Computed values

crystal & symmetry & functional & calculated lowest direct bandgap [eV] & measured \\
\hline
KBe2BO3F2 & R32 & hybrid DFT (HSE06) & 8.141 & optical gap = 8.43 eV (UV absorption edge) \\